DFT results

The (110) surface plane of Mg3Sc4Rh (space group P4/mmm) (11.5 Å film) was studied in r2SCAN (remark: doubtful: the cells may be in different spin or electronic states, so their differences needn't come from the stated change), where its DOS within ~0.2 eV of EF equals 0.790 states/eV per atom and its DOS spin polarization near EF equals -1.02 %. Experimentally, PtTe2 (layered 1T, P-3m1) has a band gap of 0.5 eV (monolayer, scanning tunneling spectroscopy). Within PBE0, PtTe2 (platinum ditelluride) (space group Pa-3) (remark: doubtful) is found to have a calculated widest band gap in the vicinity of the Fermi level of 0.631 eV and a calculated HOMO-LUMO energy gap ΔEHL of 0.631 eV. The (100) surface plane of ordered Sc0.2In0.6Ga0.2N (space group Imm2) (5.2 Å film) was studied in PBEsol (remark: doubtful), where its work function φ equals 4.48 eV. The (100) surface plane of Ba2Au5Ga (space group I4mm) (16.3 Å film) was studied in r²SCAN+SOC, where its work function φ equals 3.83 eV. Within MACE-MPA-0 (machine-learned potential), BaSr2RuSb2O6 (space group P3m1) is found to have a highest phonon frequency at q = 0 for the cell used in the calculation of 463.5 cm⁻¹. Within N12, the (010) surface plane of Li3OsO4 (space group C2/m) (7.2 Å film) (remark: not the ground state) is found to have a DOS within ~0.2 eV of EF of 0.227 states/eV per atom, a DOS spin polarization near EF of 47.52 % and a largest single-site spin moment (m_max) of 1.679 Bohr magnetons. Within HSE06, the (100) surface of SrAu2SnS4 (space group I222) (6.5 Å film) is found to have a calculated min. direct gap of 3.310 eV. Ir replacing Rh (9-fold site) in ZrRhSn (space group P-62c) (1 in 12) was studied in PBEsol, where its DOS within ~0.4 eV of EF equals 0.413 states/eV per atom. Within HSE06, a neutral In-on-Au antisite defect in AuCu2In (space group I-4m2) (36-atom cell, from the pure elements) (remark: doubtful: it includes the strain energy of another functional's geometry) is found to have an E_form of 0.84 eV. Within BEEF-vdW, Mo replacing Fe (site 2 of 5) in Fe5Ni3 (space group R3m) (20% Mo) is found to have a DOS within ~0.4 eV of EF of 1.147 states/eV per atom, a DOS spin polarization near EF of -49.25 %, a cell spin magnetic moment of 11.79 Bohr magnetons and a largest single-site spin moment (m_max) of 2.661 Bohr magnetons. Within HSE06+D3, ScSe2 (space group P-1) is found to have a calculated min. direct gap of 2.442 eV and a hole effective mass mh* harmonically averaged over directions of 0.428 m₀. Within MACE-MPA-0 (machine-learned potential), Sc5IrNi4 (space group P4/mmm) is found to have a mean atomic volume of 16.2 Å^3/atom. Within SG4, the (11-20) surface of AgNiS2 (space group P63/mmc) (6.6 Å film) is found to have a work function φ of 5.09 eV. Within r2SCAN, Ga substituting for Hg (site 3 of 3) in Cd5Hg3Te8 (space group Cm) (1 in 9) is found to have a length of lattice vector a of 8.061 Å, a unit-cell parameter b of 4.648 Å, a c lattice constant of 30.28 Å and a relative change in mean atomic volume of -0.059 %. The (001) surface plane of AgFeO2 (silver iron oxide) (space group C2/c) (7.4 Å film) was studied in PBEsol, where its DOS within ~0.2 eV of EF equals 0.452 states/eV per atom, its DOS spin polarization near EF equals -81.45 % and its largest single-site spin moment (m_max) equals 2.431 Bohr magnetons. Within PBEsol+DMFT, Pt2Ni3 (space group I4/mmm) is found to have a largest screened d-shell local moment in the paramagnetic phase of 0.453 Bohr magnetons, an instantaneous d-shell moment (maximum over sites) of 1.060 Bohr magnetons and a quasiparticle mass renormalisation of 1.999.